According to r²SCAN, Cd3ZnO4 in No. 221 has a density of 7.851 g/cm³, a mean distance to the nearest neighbour of 2.311 Å, a lattice constant a of 4.621 Å, a mean distance from Zn to its 6 nearest neighbours of 2.311 Å and a mean distance from Cd to its 6 nearest neighbours of 2.311 Å. At the BLYP level, Al3Ag2Y in No. 191 (remark: without LO-TO splitting) shows a top optical phonon of 384 cm⁻¹. Experiment gives Rb2HOBr (P21/m) a = 6.918, b = 4.483, c = 8.85 Å (single crystal, single-crystal X-ray diffraction, on the paper's own axes). At the r²SCAN level, Rb2HOBr in P21/m shows a lattice constant a of 6.961 Å, a lattice constant b of 4.474 Å, a lattice constant c of 8.926 Å, a density of 3.369 g/cm³, a mean distance to the nearest neighbour of 2.142 Å and a β of the conventional cell of 108.2 °. At the HISS level, WMo3O12 in No. 1 shows a highest zone-centre vibration of the computed cell of 1126 cm⁻¹ and an energy of mixing from WO3 and MoO3 in the P21/c structure of 3.684 meV/atom. At the r²SCAN level, MgNa2Ba in No. 225 shows a volume of 38.0 Å³ per atom. At the r²SCAN level, Cu4BaAs2 in No. 65 (same cell size and shape as BaCu4P2) shows a density of states within about 0.2 eV of the Fermi level of 0.357 states/eV per atom. In experiments on unstrained CdAl2S4 (I-4), the highest zone-centre phonon is 449 cm⁻¹ (single crystal, Raman scattering). According to GGA-PBEsol, CdAl2S4 in I-4 (on the lattice of CdAl2Se4) (remark: without LO-TO splitting) has a top optical phonon of 398 cm⁻¹. At the r²SCAN level, NbTiCN in No. 51 shows a density of 6.649 g/cm³, a mean distance to the nearest neighbour of 2.178 Å, a lattice constant a of 5.231 Å, a lattice constant b of 3.029 Å, a lattice constant c of 5.258 Å and a mean distance from the Ti site to its 6 nearest neighbours of 2.185 Å. According to vdW-DF-cx, VF3 in No. 221 has a density of states within about 0.4 eV of the Fermi level of 0.594 states/eV per atom, a spin polarisation near the Fermi level of 99.99 % and a largest spin moment on one atom of 1.844 μB. At the GGA-PBEsol level, Ba2LuSbO6 in Fm-3m (remark: without LO-TO splitting) shows a top optical phonon of 746 cm⁻¹. At the PBE0-1/3+SOC level, BiFrBr6 in No. 148 shows a volume of 40.3 Å³ per atom. At the PET-OMAD-S (machine-learned potential) level, CdMgSSe in No. 160 (biaxial ε∥ = -0.75%, (0001) plane) shows a mean lattice thermal conductivity at 300 K of 7.396 W/(m K), a lattice thermal conductivity across the c axis at 300 K of 8.139 W/(m K), a lattice thermal conductivity along the c axis at 300 K of 5.910 W/(m K) and a mean lattice thermal conductivity at 300 K with a single isotope of each element of 7.590 W/(m K). At the GGA-PBEsol level, Hg3Zn2MgSe4Te2 in No. 8 (remark: doubtful: the gap is so narrow that the bands may be inverted) shows a mean electron mass of 0.04 electron masses. At the HSE level, AlGaCu in No. 216 shows an elastic constant C44 of 58.93 GPa, a Poisson's ratio (Hill average) of 0.283, a longitudinal speed of sound in a polycrystal of 5.271 km/s, a transverse speed of sound in a polycrystal of 2.899 km/s and an elastic Debye temperature of 382.6 K. At the HISS level, Ga2AuLa3 in No. 123 shows a density of states within about 0.4 eV of the Fermi level of 0.616 states/eV per atom. At the PBEsol+SOC level, SnCoBa2 in No. 160 shows a density of states within about 0.2 eV of the Fermi level of 1.282 states/eV per atom, a largest spin moment on one atom of 1.145 μB and a largest orbital moment on one atom, in size of 0.135 μB.